Computed values

Within r2SCAN meta-GGA, a (11-20) film of ZnAlPS (about 13 Å thick (on the ordered crystal's own axes), with N for the outermost P) is found to have a calculated bandgap energy of 2.22 eV. Within DFT (PBEsol), the ScAg8 (110) surface (space group No. 139) (film thickness 12.2 Å) is found to have a calculated bandgap energy of 0.00 eV. Within HISS, the Sc2N (11-20) surface (space group No. 186) (film thickness 4.8 Å) is found to have a calculated bandgap energy of 0.00 eV. Within HISS, Ti5AlPb2 (space group No. 140) is found to have a calculated bandgap energy of 0.00 eV. In experiments on HfRe2 (P63/mmc), the band gap is 0 eV (a metal, no gap). Within rSCAN, HfRe2 (space group No. 194) is found to have a calculated bandgap energy of 0.00 eV. Within optB86b-vdW, the (001) surface of Mg8Bi (space group I4/mmm) (8.9 Å film) is found to have a calculated bandgap energy of 0.00 eV. Within HSE06 hybrid DFT, HfV2O6 (space group No. 12) is found to have a calculated bandgap energy of 2.77 eV. Within DFT (PBEsol), the (101) surface of V8Pt (space group I4/mmm) (8.6 Å film) is found to have a calculated bandgap energy of 0.00 eV. the CaGa4 (010) surface (space group No. 12) (film thickness 9.1 Å) was studied in HSE06 hybrid DFT, where its calculated bandgap energy equals 0.00 eV. Within HSE06 hybrid DFT, the (110) surface of Mo8Ru (space group I4/mmm) (6.6 Å film) is found to have a calculated bandgap energy of 0.00 eV. ordered In0.25Al0.625Ga0.125Sb0.25As0.75 (space group No. 42) was studied in mBEEF, where its calculated bandgap energy equals 1.14 eV. Within r2SCAN meta-GGA, the HfNiGe (110) surface (space group No. 216) (film thickness 6.1 Å) is found to have a calculated bandgap energy of 0.00 eV.